[DD-RSH-CAM] LaCN2F (space group Cmcm), arsenic-on-nitrogen substitution, substituted fraction x = 1/20: theoretical widest gap in the density of states around E_F = 4.147 eV, theoretical electronic gap between occupied and empty levels = 4.147 eV
[HSE] Bi4S3Te3 (space group Cm), neutral Te-on-Bi antisite (site 3 of 4), 30-atom cell: theoretical widest gap in the density of states around E_F = 0.329 eV, theoretical electronic gap between occupied and empty levels = 0.000 eV; vs experimental value: undoped Bi2Te1.5S1.5 (alloy, R-3m): band gap = 0.2 eV (ARPES at 10-80 K)